DFT results

crystal  space group  case  functional  remark  highest zone-center phonon [cm⁻¹]  measured
Co₂Zn₂Ge  P-3m1  -0.8% uniaxial strain along [11-20]  r2SCAN meta-GGA  without LO-TO splitting  298  -
ordered GaAs₀.₈Sb₀.₂  R3m  at 6 GPa  DFT (PBEsol)  without LO-TO splitting  289  -
MoNi  Pmma  -  PET-MAD-S 1.6 (machine-learned potential)  without LO-TO splitting  261  -
TaWRu₄Rh₂  C2/m  -  PET-MAD-S 1.6 (machine-learned potential)  without LO-TO splitting  266  -
wolframite-type MgWO₄  -  +2% biaxial strain in the (001) plane, other dimensions held  PET-OMAD-S (machine-learned potential)  without LO-TO splitting  870  unstrained MgWO4 (wolframite, P2/c): highest zone-centre phonon 916.8 cm⁻¹ (single crystal, Raman scattering)
In₃PAs₂  P3m1  -  r2SCAN meta-GGA  without LO-TO splitting  310  -
Sc₂InGaO₆  P-3m1  -  DFT (PBEsol)  without LO-TO splitting  652  -
Na₂Au₂SnPbO₄  C2  on the lattice of Ag2Au2SnPbO4  SevenNet-l3i5 (machine-learned potential)  without LO-TO splitting  556  -